DFT results

Sr₂OI₂ (space group Cmmm) by PBE → effective mass of electrons 0.65 m_e
Ir₂CoSi₆ (space group P3̄m1) by RPBE → density of states N(E) averaged over approximately E_F ± 0.2 eV 0.319 states/eV per atom
ordered Mg₀.₅Zn₀.₅O (space group R3m), ε_biax = +2.4% in the (0001) plane by PBEsol (remark: without LO-TO splitting) → highest phonon wavenumber at q = 0 (without LO–TO splitting) 593 cm-1
NbTaLi₂S₆ (space group R3), +2% biaxial strain in (0001), no Poisson relaxation by HSE06@PBE → calculated energy gap 1.89 eV
ordered Ta₀.₅Nb₀.₅C (space group Cm), +1% uniaxial strain parallel to [001] by PBEsol → density of states N(E) averaged over approximately E_F ± 0.4 eV 0.338 states/eV per atom, strain energy per atom 1.624 meV/atom, σ (uniaxial, tension positive) 4.789 GPa
Al₂InF₉ (space group P4/mmm), at 3 GPa by PBEsol → calculated energy gap 4.74 eV
ZrPtSe4 (space group P-3m1), +0.8% biaxial strain in the (0001) plane by PBE+D3(BJ) → density of states N(E) averaged over approximately E_F ± 0.2 eV 0.175 states/eV per atom, strain energy per atom 1.329 meV/atom, average of the two in-plane principal stresses (tension taken as positive) 1.227 GPa
BiSbSeTe₂ (space group R3m) by PBE+D3 → G_H 17.27 GPa, E_Hill 42.29 GPa, elastic tensor component C11 77.84 GPa, elastic tensor component C12 18.64 GPa, elastic tensor component C13 14.84 GPa, elastic tensor component C33 21.90 GPa
Mg₄As₂O₉ (space group P3̄c1), ε_biax = -1.2% in the (0001) plane by PBE → volume per atom 10.0 Å3/atom
Ga₂PCl (space group Pmn2₁) by PBE (remark: without LO-TO splitting) → highest phonon wavenumber at q = 0 (without LO–TO splitting) 319 cm-1
MnCuP (space group P4/nmm), +2.4% [100] uniaxial strain, lateral dimensions fixed by PBE → net spin moment 0.00 μB/atom
WC-type MoP, ε_biax = -1.5% in the (0001) plane by PBE → volume per atom 14.2 Å3/atom [measured: unstrained MoP (P-6m2): volume 14.35 Å³/atom (diffraction)]
LaAgV2O6 (space group P4/mmm), at 4 GPa by PBEsol → density of states N(E) averaged over approximately E_F ± 0.2 eV 0.352 states/eV per atom, electron spin polarization in an energy window around E_F 17.25 %, largest single-site spin moment (m_max) 0.639 μ_B
Hf2RuNi (space group P4/mmm) by AM05 → density of states N(E) averaged over approximately E_F ± 0.2 eV 0.694 states/eV per atom, mean carrier speed at the Fermi energy 4.111 10⁵ m/s
O1-NiO₂, ε_biax = +1% in the (0001) plane by r²SCAN → calculated energy gap 1.18 eV
SnGeO4 (space group I41md), -1.5% biaxial strain in the (001) plane by PBEsol → volume per atom 10.6 Å3/atom
TaSbO₅ (space group I4mm) by PBE → volume per atom 19.1 Å3/atom
Sr4Hf3O10 (space group I4/mmm) by SevenNet-0 (machine-learned potential) → elastic tensor component C44 66.08 GPa, Poisson's ratio (Hill) 0.265, speed of sound (longitudinal, polycrystalline) 6.036 km s⁻¹, transverse sound velocity v_t of the polycrystalline aggregate 3.411 km s⁻¹, elastic Debye temperature θ_D 460.8 K
yavapaiite-type MoBaP₂O₈, -1% uniaxial strain parallel to [001] by PBEsol → net spin moment 0.17 μB/atom
ordered Ge₁.₅Si₁.₅P₄ (space group Pm) by PET-OMat-S (machine-learned potential) → softest optical mode frequency at q = 0 (negative if unstable) -136.8 cm-1
AlGaPAs (space group Fmm2) by PBEsol → volume per atom 21.5 Å3/atom
CdTe, ε_biax = -0.75% in the (001) plane by PBEsol → volume per atom 34.1 Å3/atom [measured: unstrained CdTe (F-43m): volume 34.01 Å³/atom (diffraction)]
Sc2TaNbAg4 (space group Pmm2) by r²SCAN → density of states N(E) averaged over approximately E_F ± 0.2 eV 1.094 states/eV per atom
orthorhombic perovskite AlScO₃, ε_biax = -0.75% in the (010) plane by rigid-ion Morse (force field) → strain energy per atom 1.433 meV/atom, average of the two in-plane principal stresses (tension taken as positive) -3.269 GPa